{"formula": "wurtzite AlAs", "sg": "#186", "case": "(112̄0) facet, slab thickness = 10.1 Å", "xc": "GGA-PBE", "ionization potential [eV]": 5.44, "expt.": "AlAs (F-43m): ionisation energy 6 eV"}
{"formula": "ordered InP₀.₅As₀.₅", "sg": "#156", "case": "(112̄0) facet, slab thickness = 8.4 Å", "xc": "LDA", "ionization potential [eV]": 5.36}
{"formula": "CdHgTe2", "sg": "P3m1", "case": "(11-20) surface, 6.9 Å film", "xc": "PBEsol+D3(BJ)", "ionization potential [eV]": 5.25}
{"formula": "AlSc₂N₃", "sg": "#139", "case": "(001) facet, slab thickness = 6.5 Å", "xc": "LDA", "ionization potential [eV]": 3.29}
{"formula": "Ag3PS4", "sg": "Pmn21", "case": "(100) surface, 7.5 Å film", "xc": "HSE06@PBE", "ionization potential [eV]": 6.48}
{"formula": "AlN", "sg": "#225", "case": "(110) facet, slab thickness = 15.7 Å", "xc": "GGA-PBEsol", "ionization potential [eV]": 4.58, "expt.": "AlN (P63mc): ionisation energy 9.5 eV (air-exposed epitaxial film, unchanged after sputter and anneal, synchrotron ARUPS)"}
{"formula": "MgSn₃O₄", "case": "freestanding sheet", "xc": "SCAN", "remark": "doubtful", "ionization potential [eV]": 5.63}
{"formula": "monoclinic KO₃Cl", "case": "(010) facet, slab thickness = 8.4 Å", "xc": "r²SCAN", "ionization potential [eV]": 6.93}
{"formula": "NbN", "sg": "I41md", "case": "(110) surface, 5.1 Å film", "xc": "r²SCAN", "ionization potential [eV]": 2.96}
{"formula": "ordered As₂Te₁.₅Se₁.₅", "case": "freestanding sheet", "xc": "GGA-PBEsol", "remark": "doubtful", "ionization potential [eV]": 4.65}
{"formula": "K₂BiSbTe₄", "sg": "#12", "case": "(010) facet, slab thickness = 6.7 Å", "xc": "GGA-PBEsol", "ionization potential [eV]": 4.20}
{"formula": "monoclinic Cu₂GeS₃", "case": "(010) facet, slab thickness = 5.6 Å", "xc": "HSEsol", "ionization potential [eV]": 5.95}
{"formula": "α-MgCl₂", "case": "freestanding sheet, 3-layer-thick film", "xc": "LDA", "ionization potential [eV]": 8.27}
{"formula": "In₃PAsSb", "sg": "#8", "case": "(010) facet, slab thickness = 4.4 Å", "xc": "WC", "ionization potential [eV]": 5.03}
{"formula": "rhombohedral Bi2Se3", "sg": "R-3m", "case": "sheet, 1 layer", "xc": "PBEsol+D3", "ionization potential [eV]": 5.91}
{"formula": "ScN", "case": "thin (001)-oriented layer, ≈11 Å thick, Sc → In substitution at the outermost Sc sites", "xc": "HSE06", "ionization potential [eV]": 4.36}
{"formula": "alpha-GeSe", "sg": "#62", "case": "freestanding sheet, 3-layer-thick film", "xc": "HSE06@PBE", "ionization potential [eV]": 4.80, "expt.": "GeSe (orthorhombic layered, Pnma): ionisation energy 5.48 eV (XPS)"}
{"formula": "Nb₂O₅", "sg": "#59", "case": "(010) facet, slab thickness = 19.3 Å", "xc": "GGA-PBE", "ionization potential [eV]": 5.89, "expt.": "Nb2O5 (phase not stated): ionisation energy 7.79 eV"}
{"formula": "MgSiO₃", "case": "thin (100)-oriented layer, ~12 Å thick, indexed on the ordered crystal's axes, outermost O replaced by Se", "xc": "GGA-PBEsol", "ionization potential [eV]": 3.97}
{"formula": "Ca₃S₂Se", "sg": "#187", "case": "(112̄0) facet, slab thickness = 10.0 Å", "xc": "LDA", "ionization potential [eV]": 4.64}
{"formula": "γ-Y₂Si₂O₇", "sg": "#14", "case": "(010) facet, slab thickness = 5.4 Å", "xc": "HSE06@PBE", "ionization potential [eV]": 7.59}
{"formula": "Bi₂ScSbSe₂Te₄", "sg": "#6", "case": "freestanding sheet, 2-layer-thick film", "xc": "MS2", "ionization potential [eV]": 5.29}
{"formula": "Zn2SeTe", "sg": "P3m1", "case": "(11-20) surface, 6.2 Å film", "xc": "RPBE", "ionization potential [eV]": 5.50}
{"formula": "ordered Sn₀.₅Si₀.₅O₂", "sg": "#5", "case": "(100) facet, slab thickness = 9.9 Å", "xc": "PBE+D3", "ionization potential [eV]": 6.91}
{"formula": "thortveitite-type In₂Ge₂O₇", "sg": "#12", "case": "(110) facet, slab thickness = 10.6 Å", "xc": "LDA", "ionization potential [eV]": 7.50}
{"formula": "stishovite (SiO₂)", "case": "(110) facet, slab thickness = 12.0 Å", "xc": "PBE+D3", "ionization potential [eV]": 7.99, "expt.": "SiO2 (amorphous): ionisation energy 9.4 eV"}
{"formula": "ZnWO₄", "sg": "#13", "case": "(001) facet, slab thickness = 10.0 Å", "xc": "HSE06@PBE", "ionization potential [eV]": 9.01}
{"formula": "Cs₂PtC₂", "sg": "#164", "case": "(112̄0) facet, slab thickness = 8.6 Å", "xc": "r²SCAN", "ionization potential [eV]": 2.06}
{"formula": "ordered MgS₀.₈Te₀.₂", "sg": "#166", "case": "(112̄0) facet, slab thickness = 3.8 Å", "xc": "RPBE", "ionization potential [eV]": 4.98}
{"formula": "Y₂ScNbO₇", "sg": "#8", "case": "(010) facet, slab thickness = 9.6 Å", "xc": "GGA-PBE", "ionization potential [eV]": 5.55}
{"formula": "wurtzite InN", "case": "(101̄0) facet, slab thickness = 12.3 Å", "xc": "r2SCAN+D3(BJ)-ATM", "ionization potential [eV]": 5.21}
{"formula": "InGaAlSb₃", "sg": "#156", "case": "(112̄0) facet, slab thickness = 6.6 Å", "xc": "PW91", "ionization potential [eV]": 4.74}